DFT results

Compound, Space group, Case, Theory, Remark, Result, measured
TiMo2Si6, C222, "(001) surface, 19.5 Å film", r2SCAN meta-GGA, -, calculated band gap 0.00 eV, -
Ruddlesden-Popper Ba2PbO4, -, -, SevenNet-l3i5 (machine-learned potential), -, volume 18.5 Å³ per atom, volume 17.44 Å³/atom (diffraction)
CoNiSi4, P4/mmm, "neutral Ni vacancy, 24-atom cell", DFT-LDA, -, N(E) within ~0.4 eV of EF 0.256 states/eV per atom, -
(110) GaAs surface, -, slab thickness = 12.2 Å, PBE0@PBE, -, electron affinity (EA) 3.53 eV, "electron affinity 4.07 eV (single crystal, (110) face, photoelectric threshold minus gap)"
ordered In0.5Ga0.5Se, "P63mc, #186", "sheet, layer number N = 1", PBE+D3(BJ), doubtful, electron affinity (EA) 4.22 eV, -
AlNO4, P21, "(100) surface, 7.8 Å film", DFT (PBEsol), -, electron affinity (EA) 5.75 eV, -
Janus SnSSe, P3m1, "sheet, 2 layers", PBE+D3(BJ), doubtful, electron affinity (EA) 5.54 eV, -
(001) ordered Zr0.5Ti0.5Si2 surface, "P2/c, #13", slab thickness = 4.3 Å, PET-MAD-S 1.6 (machine-learned potential), -, γ_surf 1.89 J/m^2, -
inverse perovskite LiSrH3, -, "V_Li^0, supercell of 40 atoms", optB88-vdW, -, calculated largest eigenvalue gap in the neighborhood of the Fermi level 2.022 eV; calculated E_LUMO − E_HOMO 0.000 eV, -
YCoO3, "R-3c, #167", -, DFT-LDA, -, volume 9.7 Å³ per atom, -
Ga5SbP6, "P1, #1", -, DFT (PBEsol), -, cell length a 3.859 Å; cell length b 6.700 Å; c-axis lattice parameter 10.14 Å; mass per unit volume 4.349 g/cm^3; mean NN distance 2.368 Å; mean nearest-neighbour (NN) distance of antimony for a coordination number of 4 2.631 Å, -
rhombohedral Sb2Se3, "R-3m, #166", "sheet, 3 layers thick", PBE+D3(BJ), -, mean NN distance 2.830 Å; thickness t measured between outermost atomic centres 25.64 Å; average interlayer spacing 9.388 Å, -
ZrTi3N4, Cmmm, "Bi substituting for Zr, 1 in 4", r2SCAN meta-GGA, doubtful: it includes the strain energy of another functional's geometry, substitution energy 8.78 eV, -
SiO2, "I4/mcm, #140", "V_O^0, in the silicon-rich limit, using a cell of 24 atoms", DFT-LDA, doubtful: it includes the strain energy of another functional's geometry, formation enthalpy 1.88 eV, -
MgZn5O6, "C2, #5", -, MACE-MPA-0 (machine-learned potential), -, G_VRH 42.41 GPa; VRH Young's modulus 114.5 GPa, -
(11-20) AlN surface, -, slab thickness = 7.8 Å, HSE06@PBE, -, electron affinity (EA) 2.62 eV, "AlN (wurtzite, P63mc): electron affinity 1.9 eV (298 K)"
(001) Al4GeO8 surface, "C2/m, #12", slab thickness = 7.6 Å, DFT (PBEsol), -, mean NN distance 1.786 Å; film thickness (nucleus to nucleus) 6.753 Å; shortest interatomic distance d_min 1.722 Å, -
Pu2C3-type La2C3, -, "C_i^0, supercell of 40 atoms", r2SCAN+D3(BJ), -, N(E) within ~0.4 eV of EF 0.476 states/eV per atom, -
ordered Ga0.75Al0.25As, "Cm, #8", "Ge_Al (site 1 of 2), 1 out of 4", DFT-LDA, doubtful: it includes the strain energy of another functional's geometry, substitution energy 1.64 eV, -
(10-10) HfN surface, "P63/mmc, #194", slab thickness = 5.4 Å, DFT (PBEsol), -, mean NN distance 2.164 Å; film thickness (nucleus to nucleus) 3.994 Å; shortest interatomic distance d_min 2.145 Å, -
HfSnGe2O8, "Cmm2, #35", "H_i^0, 24-site supercell, all Δμ = 0 relative to the elemental phases", DFT-LDA, doubtful: it includes the strain energy of another functional's geometry, formation enthalpy 0.43 eV, -
(001) m-ZrO2 surface, -, slab thickness = 5.2 Å, DFT-LDA, doubtful: it includes the strain energy of another functional's geometry, γ_surf 1.82 J/m^2, "ZrO2 (monoclinic, P21/c): mean surface energy 1.9 J/m² (surface enthalpy, derived from calorimetric data)"
Y3ScO6, "R3, #146", "V_O^0 (site 1 of 2), supercell of 30 atoms", r2SCAN meta-GGA, -, average outward displacement of the defect's nearest neighbors 0.058 Å; largest displacement magnitude among host-lattice atoms 0.100 Å, -
PtAsBr, "P3m1, #156", "sheet, 4 layers thick", PBE+D3(BJ), doubtful: the gap is so narrow that the bands may be crossed or inverted, calculated minimum direct band gap 0.811 eV, -
bct Sn, "I4/mmm, #139", -, DFT (PBE), -, cell length a 3.555 Å; c-axis lattice parameter 4.389 Å; mass per unit volume 7.107 g/cm^3; mean NN distance 3.337 Å; mean nearest-neighbour (NN) distance of tin for a coordination number of 12 3.410 Å, "a = 3.182, c = 5.831 Å (diffraction); Sn (β (white, tetragonal), I41/amd): density 7.298 g/cm³"
Nb2O5, "P21/m, #11", "sheet, 2 layers thick", HSE06@PBE, -, ionization potential 10.42 eV, Nb2O5 (phase not stated): ionisation energy 7.79 eV
BaFe2PbO6, P4/mmm, -, DFT (PBEsol), -, cell length a 3.880 Å; c-axis lattice parameter 7.728 Å, -
CuSnO2, P4mm, "sheet, 2 layers", DFT-LDA, doubtful, N(E) within ~0.2 eV of EF 0.453 states/eV per atom, -
Fe3NiO4, "Pm-3m, #221", -, SevenNet-l3i5 (machine-learned potential), -, G_VRH 37.76 GPa; VRH Young's modulus 103.8 GPa; frequency of the highest optical mode at Γ in the computed cell 340.6 cm^-1; alloy formation enthalpy from the Fm-3m parent compounds FeO and NiO 94.37 meV atom⁻¹; Poisson's ratio (Hill) 0.375; aggregate compressional wave velocity VP 5.707 km/s, -
InAl2P3, Imm2, "(100) surface, 5.9 Å film", r2SCAN meta-GGA, -, ionization potential 5.70 eV, -
MoSi2-type Hf2Cu, I4/mmm, "(100) surface, 4.7 Å film", DFT (PBE), doubtful: it includes the strain energy of another functional's geometry, γ_surf 2.05 J/m^2, -
Na6BiSbO8, P2, -, DFT (PBE), -, volume 13.2 Å³ per atom, -